Simulation summary

SrAu2 [P6/mmm] by PBE -> V/N 26.2 Å³ per atom; vs expt.: SrAu2 (Imma): volume = 24.15 Å³/atom (diffraction)
SSeSn [C2/m], 2D form, 3 monolayers by PET-MAD-S 1.6+D3(BJ) (machine-learned potential) -> cleaving energy 0.32 J/m2
K2Pb3C3O9F2 [P63/mmc], sheet, 2 layers by MACE-MPA-0+D3(BJ) (machine-learned potential) -> cleaving energy 0.40 J/m2
BeTa3Ga intermetallic [C2/m], substitutional tin on the gallium site (Sn(Ga)), 1 in every 6 substituted by PBEsol -> length of lattice vector a 9.529 Å, b 9.515 Å, c-axis lattice parameter 3.366 Å, avg. dopant–NN distance (9 neighbors) 2.735 Å, relative change in volume per atom 1.596 %
orthorhombic GeS, 2D form, 1L nanosheet by rev-vdW-DF2 -> VBM depth below vacuum 5.14 eV; vs expt.: GeS (orthorhombic (GeS-type, Pnma)): ionisation energy = 5.7 eV (photoemission)
Ga3P2Sb [Imm2], (010)-oriented surface, film thickness 6.1 Å by PBEsol (remark: doubtful: it includes the strain energy of another functional's geometry) -> E_surf 0.84 J/m2
LiTiO2 (lithium titanium oxide) [I4_1/amd] by r2SCAN+rVV10 (remark: doubtful: it includes the strain energy of another functional's geometry) -> formation energy from the elements -2.95 eV/atom
sphalerite TeZn, neutral zinc self-interstitial (Zn(i)), supercell of 32 atoms, under tellurium-rich conditions by PBE -> formation enthalpy 2.92 eV
Hf3SSe4Te3Zr, 2D form by HSEsol (remark: doubtful: the step to a band edge, which was taken from another method's bands, may not hold here) -> VBM depth below vacuum 5.12 eV
fcc Cu, substitutional manganese (Mn(Cu)), 1 in every 27 substituted by LDA -> density of states N(E) averaged over approximately E_F ± 0.4 eV 0.333 states/eV per atom, spin polarization P close to the Fermi level -19.27 %, total spin moment per cell 3.466 Bohr magnetons, largest local magnetic moment (spin contribution) 3.278 Bohr magnetons
TaWSe4 [P-6m2], Mo substituting for W, 1 in 4 by LDA (remark: doubtful: it includes the strain energy of another functional's geometry) -> substitutional energy -0.49 eV
Cd8SSe4Te3 [R3m] by PBE0@PBE -> calculated bandgap energy 1.77 eV